Computed values

Within DFT-PBEsol, Ti2Zn (space group P63/mmc) (remark: without LO-TO splitting) is found to have a highest zone-center phonon frequency of 260 cm-1. pyrite-type ZnO₂ (-4.5% equibiaxial strain in (001)) was studied in DFT-PBEsol, where its lowest optical phonon at the zone centre (negative if imaginary) equals 101.7 cm⁻¹, its mean electronic relative permittivity equals 4.229 and its long-wavelength refractive index (mean over directions) equals 2.057. CoCu8 (space group I4/mmm) (on the lattice of CoNi8) was studied in DFT (r2SCAN) (remark: without LO-TO splitting), where its highest zone-center phonon frequency equals 285 cm-1. Within hybrid DFT (HSE06), Ag2 As2 La1 Sr1 (space group P3̄m1) is found to have a density of states within about 0.2 eV of the Fermi level of 0.306 states/eV per atom. Hf1 S1 Se3 Sn1 (space group Cm) was studied in HSE06+D3(BJ) (remark: doubtful), where its mean electron effective mass equals 0.46 m_e. ordered BaCd₂PSb₀.₅As₀.₅ (space group I4mm) was studied in GLLB-SC, where its mean electron effective mass equals 0.19 m_e. K2 O6 Sn1 Te1 (space group R3) was studied in DFT (r2SCAN), where its mean electron effective mass equals 0.47 m_e. Experiment gives BN (hexagonal (h-BN), P63/mmc) a smallest direct gap of 6.45 eV (film, doped, 300 K, photocurrent excitation spectroscopy). h-BN (space group P63/mmc) (+1.5% uniaxial strain along [1-100], other dimensions held) was studied in RS-DDH, where its computed smallest direct gap equals 6.732 eV.